Within GGA-PBEsol, cubic VAlO$_{4}$ in Fd$\bar{3}$m, cubic (remark: without LO-TO splitting) is found to have an ω$_{max}$(Γ) of 974 cm-1.
Within vdW-DF-cx, RbBrF2 in R-3m (-2.25% biaxial strain in the (0001) plane, other dimensions held) (remark: without LO-TO splitting) is found to have an ω$_{max}$(Γ) of 466 cm-1.
Within SevenNet-0+D3(BJ) (machine-learned potential), trigonal In$_{3}$GaAs$_{3}$Sb in P3m1, trigonal (remark: without LO-TO splitting) is found to have an ω$_{max}$(Γ) of 217 cm-1.
Within BEEF-vdW, PdAgO2 in Pmmm (-2% biaxial strain in the (001) plane) (remark: without LO-TO splitting) is found to have an ω$_{max}$(Γ) of 503 cm-1.
Within GGA-PBEsol, cubic ZnPtNbLi in F$\bar{4}$3m, cubic (remark: without LO-TO splitting) is found to have an ω$_{max}$(Γ) of 417 cm-1.
Within rVV10, monoclinic Na$_{2}$N$_{2}$C$_{2}$SO in Pm, monoclinic (remark: without LO-TO splitting) is found to have an ω$_{max}$(Γ) of 2170 cm-1.
cubic CoSb$_{3}$ in Im$\bar{3}$, cubic (under 0.5 GPa pressure) was studied in r2SCAN meta-GGA (remark: without LO-TO splitting), where its ω$_{max}$(Γ) equals 271 cm-1. As measured, CoSb3 (Im-3) at ambient pressure has a highest zone-centre phonon of 275 cm⁻¹ (infrared reflectivity).
orthorhombic CuSiO$_{3}$ in Pmma, orthorhombic (ε$_{biax}$ = +0.5% in the (001) plane) was studied in HSE06+D3(BJ) (remark: not the ground state; without LO-TO splitting), where its ω$_{max}$(Γ) equals 1120 cm-1.
Within CHGNet 0.3.0 (machine-learned potential), monoclinic Au$_{2}$Pt in C2/m, monoclinic (remark: without LO-TO splitting) is found to have an ω$_{max}$(Γ) of 113 cm-1.
Within r2SCAN meta-GGA, Ag2SiS3 in Cc (remark: without LO-TO splitting) is found to have an ω$_{max}$(Γ) of 576 cm-1.
Ag2Ga2S3Te in C2 (-1.5% biaxial strain in the (001) plane) was studied in r2SCAN meta-GGA (remark: without LO-TO splitting), where its ω$_{max}$(Γ) equals 351 cm-1.
Li2SrSiTe4 in I-42m, #121 ((001) biaxial strain, ε∥ = +2.4%, ε⊥ = 0) was studied in MACE-MPA-0 (machine-learned potential) (remark: without LO-TO splitting), where its ω$_{max}$(Γ) equals 307 cm-1.
hexagonal InHf$_{4}$PC$_{2}$ in P$\bar{6}$m2, hexagonal was studied in HSE06 hybrid DFT (remark: without LO-TO splitting), where its ω$_{max}$(Γ) equals 565 cm-1.
tetragonal Mn$_{3}$Ta$_{2}$Ti in P4/mmm, tetragonal was studied in PET-OMat-S (machine-learned potential) (remark: without LO-TO splitting), where its ω$_{max}$(Γ) equals 315 cm-1.
NaCu2VSe4 in P-42m (on the lattice of AgCu2VSe4) was studied in GGA-PBEsol (remark: without LO-TO splitting), where its ω$_{max}$(Γ) equals 365 cm-1.
Within N12, cubic BiAuCaSr in F$\bar{4}$3m, cubic (remark: without LO-TO splitting) is found to have an ω$_{max}$(Γ) of 149 cm-1.